compound  symmetry  theory  result  measured
GeS2 (germanium(IV) sulfide)  I-4, No. 82  r²SCAN+rVV10  computed energy gap 2.9 eV  GeS2 (amorphous): optical gap 3.2 eV (298 K, approximate)
beta′-molybdic oxide  P21/c, No. 14  r²SCAN+U  computed minimum direct energy gap 2.04 eV  MoO3 (orthorhombic alpha-MoO3, Pnma): smallest direct gap 3.2 eV (nanostructure, diffuse reflectance spectroscopy)